Q: What does DD-r2SCANH with spin-orbit coupling give for LiLaS2 (R-3m)?
A: The theoretical energy band gap is 3.50 eV.

Task: estimate the HSE result for Cs4I3Cl (P4/mmm).
Answer: theoretical energy band gap 4.83 eV

Task: estimate the r²SCAN result for LaCuIn (P-62m).
Answer: theoretical energy band gap 0.00 eV

Q: What does HSE give for LiBaAs (P63/mmc)?
A: The theoretical energy band gap is 1.55 eV.

Task: estimate the r2SCAN+U result for FeOs2O6 (C2/m).
Answer: theoretical energy band gap 0.00 eV

Task: estimate the DD-r2SCANH with spin-orbit coupling result for elpasolite Cs2NaScF6.
Answer: theoretical energy band gap 12.73 eV

Task: estimate the HSE result for Y2HfWO8 (C2).
Answer: theoretical energy band gap 4.26 eV

Q: What does HSE give for Ba2ZnF6 (I4/mmm)?
A: The theoretical energy band gap is 7.34 eV.

Task: estimate the HSE result for dimercury oxide (Pccn).
Answer: theoretical energy band gap 1.46 eV

Task: estimate the r²SCAN result for AgBi2VO6 (Cm).
Answer: theoretical energy band gap 2.37 eV

In experiments on BaTiS3 (P63/mmc), the band gap is 0.35 eV (lowest absorption edge in polarised infrared transmission).
Q: What does HSE give for hexagonal BaTiS3 (P63/mmc)?
A: The theoretical energy band gap is 0.14 eV.

Q: What does HSE give for ScTeI (Pmmn)?
A: The theoretical energy band gap is 1.40 eV.

As measured, MgSb2O6 (P42/mnm) has an optical gap of 4.3 eV (powder, optical).
Task: estimate the HSE result for MgSb2O6 (P-31m).
Answer: theoretical energy band gap 4.36 eV

As measured, Li2O (Fm-3m) has a band gap of 8.0 eV (single crystal).
Task: estimate the HSE result for dilithium oxide (P4/nmm).
Answer: theoretical energy band gap 6.79 eV

Q: What does r2SCANh give for Lu3Ta2O9(OH) (P21/c)?
A: The theoretical energy band gap is 5.33 eV.

Task: estimate the GGA-PBE result for K4WZnP4 (I222).
Answer: theoretical energy band gap 0.75 eV